Calculated properties

crystal, symmetry, system, functional, remark, result, lab value
Sc2TiSbO6, R3, -, LDA, doubtful: it includes the strain energy of another functional's geometry, E_f -3.01 eV/atom, -
intermetallic Zn2RhAl3, R-3m, 10 GPa, HSE, -, calculated band-gap energy 0.00 eV, -
PtNi, R-3m, no spin, r²SCAN, -, "near-Fermi-level density of states (DOS, window half-width ≈ 0.4 eV) 1.757 states/eV per atom", -
tantalum nickel silicide (TaNiSi), Pnma, -, GGA-PBEsol, -, E_f -0.75 eV/atom, -
magnesium zinc oxide (MgZnO2), P3m1, +3% uniaxial deformation along [11-20], rigid-ion Morse (force field), -, V/N 11.9 Å³/atom, -
yttrium scandium aluminum nitride (YSc2AlN4), Cm, -, PET-OMat-S (machine-learned potential), -, V/N 11.7 Å³/atom, -
intermetallic Sc3Li4, I4/mmm, -, HSE03, -, calculated band-gap energy 0.00 eV, -
CH6BF4N3, R3m, 3 GPa, HSE06+BSE, -, binding energy of the first direct exciton 1.859 eV; lowest optically allowed excitonic transition energy 5.576 eV; BSE refractive index at 589 nm 1.594, -
tantalum boride (TaB), Fm-3m, -, r²SCAN, -, "near-Fermi-level density of states (DOS, window half-width ≈ 0.2 eV) 0.171 states/eV per atom; Fermi-surface average of vF 6.376 10⁵ m/s; shear modulus (VRH average) 169.0 GPa; Young's modulus (Voigt–Reuss–Hill average) 417.8 GPa; elastic stiffness coefficient c11 586.1 GPa; elastic stiffness coefficient c12 102.3 GPa", -
intermetallic CoPt, P-3m1, -0.5% isotropic strain within the (0001) plane, LAK, -, V/N 14.1 Å³/atom, unstrained CoPt (P4/mmm): volume 13.34 Å³/atom (diffraction)
BaCa2CuSi2O8, P-3m1, -, SevenNet-0 (machine-learned potential), -, min. optical phonon freq. at Γ (imag. as negative) -176.5 1/cm, -
Cu3SbTe4, I-42m, +1% biaxial strain in the (001) plane, HSE, -, "near-Fermi-level density of states (DOS, window half-width ≈ 0.2 eV) 0.115 states/eV per atom", -
thallium erbium vanadium oxide (Tl3ErV2O8), P-3m1, -, GGA-PBEsol, -, V/N 16.5 Å³/atom, -
nickel telluride (NiTe2), R-3m, -, r2SCAN+D3(BJ), -, "near-Fermi-level density of states (DOS, window half-width ≈ 0.2 eV) 0.567 states/eV per atom; Fermi-surface average of vF 4.679 10⁵ m/s", -
intermetallic W5Ag3, C2/m, -, r²SCAN, -, "near-Fermi-level density of states (DOS, window half-width ≈ 0.2 eV) 0.678 states/eV per atom", -
Ga2TeSe, -, atomically thin sheet, r²SCAN, doubtful, EA 4.05 eV, -
intermetallic Nb6Pt7, R-3m, -, LDA, -, "near-Fermi-level density of states (DOS, window half-width ≈ 0.4 eV) 0.884 states/eV per atom", -
Be4Mg2SeTe5, Cm, -, HSE, -, calculated band-gap energy 2.92 eV, -
Sn3Ge2Si7, P3m1, -, HSE, doubtful: it includes the strain energy of another functional's geometry, E_f 0.13 eV/atom, -
Sr5PbTe6, P-31m, -, HSE, -, E_f -1.64 eV/atom, -
intermetallic LiTiRhPb, F-43m, using the LiZrRhPb cell parameters, TASK, -, calculated band-gap energy 1.14 eV, -
nickel platinum telluride (NiPt3Te4), Fmmm, +1% isotropic strain within the (001) plane, GGA-PBEsol, -, calculated band-gap energy 0.00 eV, -
strontium zirconium lead oxide (Sr2ZrPbO6), I4/m, -, SevenNet-0 (machine-learned potential), -, min. optical phonon freq. at Γ (imag. as negative) -113.1 1/cm, -
Cs2Cu2CrTe4, C2/m, -, HSE, -, calculated band-gap energy 0.00 eV, -
Au5AsS4, P-1, -, PET-OMat-S (machine-learned potential), doubtful: it relaxed to a cell whose proportions differ from the given one's by over 8%, min. optical phonon freq. at Γ (imag. as negative) -62.53 1/cm, -
lithium silver indium chloride (LiAg2InCl6), R3, -, PET-MAD-S 1.6 (machine-learned potential), -, min. optical phonon freq. at Γ (imag. as negative) 34.98 1/cm, -
intermetallic MnFe2Ni, P4/mmm, -, r2SCAN+rVV10, doubtful, orbital magnetic moment μL of the most magnetic species 0.045 μ_B, -
intermetallic TaNbCo3Al3, P4mm, "+2% biaxial strain parallel to (001), zero out-of-plane strain", SCAN, "doubtful: the average over energy may be far from the value at the Fermi level itself, and can even change the other way", "near-Fermi-level density of states (DOS, window half-width ≈ 0.2 eV) 0.834 states/eV per atom", -
SO2, P42/mbc, -, HSE06+D3, -, crystallographic density Dx 2.466 g cm⁻³; average nearest-neighbor distance 1.501 Å; a 8.527 Å; c-axis lattice parameter 4.745 Å; average distance from the S site to its 3 nearest neighbors 1.573 Å, SO2 (phase not stated): density 1.9 g/cm³
intermetallic PtCo5Al6, Cmmm, -, r²SCAN, doubtful, E_f -0.63 eV/atom, -
CsCl-type CuZr, -, -, GGA-PBEsol, -, "near-Fermi-level density of states (DOS, window half-width ≈ 0.2 eV) 1.365 states/eV per atom; Fermi-surface average of vF 2.978 10⁵ m/s", -
MnGe, P213, -, AM05, -, "near-Fermi-level density of states (DOS, window half-width ≈ 0.2 eV) 0.668 states/eV per atom; spin polarization ratio near the Fermi energy 7.67 %; largest atomic spin magnetic moment 2.001 μ_B", "ordered moment 1.83 μB (B20 cubic, for Mn, 10 K, neutron powder diffraction)"